First-principles data

1. PdTiSi2 (P21/m): PET-OMat-S (machine-learned potential) (remark: without LO-TO splitting) highest zone-center phonon frequency 457 cm⁻¹
2. Ni3Fe2, (100)-cut slab, slab thickness ca. 7 Å, Miller indices {211} in the underlying cubic lattice, Pd substitution at the outermost Ni positions: r²SCAN density of states within about 0.2 eV of the Fermi level 0.796 states/eV per atom, spin polarisation near the Fermi level -64.77 %, largest spin moment on one atom 3.160 μB
3. Fe2ThCSi (Cmcm), (100) surface, film thickness 5.8 Å: MACE-MPA-0 (machine-learned potential) surface energy 1.88 J/m²
4. corundum-type In2O3, (0001) surface, film thickness 9.7 Å: revPBE+D3(BJ) (remark: doubtful: it includes the strain energy of another functional's geometry) surface energy 1.53 J/m²
5. B6N3As2P (P31m), (10-10) surface, film thickness 8.9 Å: GGA-PBE surface energy -1.03 J/m²
6. WTa (P2/m), (010) surface, film thickness 15.9 Å: rev-vdW-DF2 density of states within about 0.2 eV of the Fermi level 0.834 states/eV per atom
7. Ga2Al2Se3S3 (Cm): PET-OMAD-S (machine-learned potential) shear modulus (Hill average) 29.57 GPa, Young's modulus (Hill average) 76.17 GPa, highest zone-centre vibration of the computed cell 440.2 cm⁻¹, energy of mixing from GaAlS3 and GaAlSe3 in the Cm structure 3.886 meV/atom, Poisson's ratio (Hill average) 0.288, longitudinal speed of sound in a polycrystal 4.805 km/s
8. WNbS4 (Cm), 2D slab, number of layers: 2: PBE+D3(BJ) mean distance to the nearest neighbour 2.419 Å, height between the outermost atoms 9.075 Å, mean spacing of the layers 5.918 Å
9. Zn2HgCd2Se4S (Cm): GGA-PBE mean distance from S to its 4 nearest neighbours 2.462 Å, mean distance from Se to its 4 nearest neighbours 2.621 Å
10. InGaAs2 (P1), neutral In-on-Ga antisite (site 1 of 3), 24-atom cell, from the pure elements: PBE+D3(BJ) (remark: doubtful: it includes the strain energy of another functional's geometry) formation energy 0.35 eV
11. Si2CGe (P3m1), B substitutional on C (site 2 of 2), x_B = 25%: GGA-PBE lattice constant a 3.483 Å, lattice constant c 12.07 Å, mean distance from the doped site to its 4 nearest neighbours 2.042 Å, change in volume per atom 1.552 %
12. SnAgNa2 (P63/mmc), (10-10) surface, film thickness 4.2 Å: GGA-PBE mean distance to the nearest neighbour 2.930 Å, distance between the film's outermost nuclei 3.223 Å, shortest distance between two atoms 2.718 Å
13. ZnIn2Se4 (I-4), under -1% of biaxial strain in the (001) plane: GGA-PBE lattice constant a 5.751 Å, lattice constant c 11.88 Å [experiment: unstrained ZnIn2Se4 (defect chalcopyrite, I-4): a = 5.711, c = 11.42 Å (298 K)]
14. WTaSe3Te (P3m1): rVV10 (remark: doubtful) density of states within about 0.4 eV of the Fermi level 0.427 states/eV per atom
15. GeSb2Te4, neutral Te vacancy (next to 6 Sb) in a sheet, supercell of 28 atoms: BLYP (remark: doubtful) electron affinity 4.07 eV
16. Mn2SSe (R-3m), I substitutional on Se, substituted fraction x = 1/7: GGA-PBEsol lattice constant a 3.655 Å, lattice constant c 17.83 Å, mean distance from the doped site to its 6 nearest neighbours 2.924 Å, change in volume per atom 0.647 %
17. rock-salt KF, (110) surface, film thickness 3.8 Å: HSE06@PBE electron affinity 0.83 eV
18. GeSiO4 (Pmn21): HSE06@PBE computed widest gap near the Fermi level 4.861 eV, computed gap between filled and empty levels 4.861 eV
19. cotunnite-type CaH2, (100) surface, film thickness 8.9 Å: HSE06@PBE ionization potential 6.04 eV
20. ZnGaInO4 (R3m), (11-20) surface, film thickness 8.3 Å: revPBE+D3(BJ) computed band gap 1.52 eV [experiment: bulk ZnGaInO4 (R-3m): band gap = 3.5 eV (single crystal)]
21. CdGeCl6 (R3), sheet, 1 layer: PBE+D3(BJ) mean distance to the nearest neighbour 2.371 Å, height between the outermost atoms 2.755 Å, lattice constant a 6.373 Å
22. FeB-type TiSi (Pnma): GGA-PBE (remark: doubtful: it includes the strain energy of another functional's geometry) formation energy -0.75 eV per atom [experiment: formation enthalpy = -143 kJ/mol (mass spectrometry)]
23. NiMnSeTe (P3m1), (11-20) surface, film thickness 5.8 Å: GGA-PBE (remark: doubtful) density of states within about 0.2 eV of the Fermi level 0.552 states/eV per atom, spin polarisation near the Fermi level 26.43 %
24. GeSSe, neutral S on the Se site in a sheet, supercell of 36 atoms: PW91 (remark: doubtful) ionization potential 6.15 eV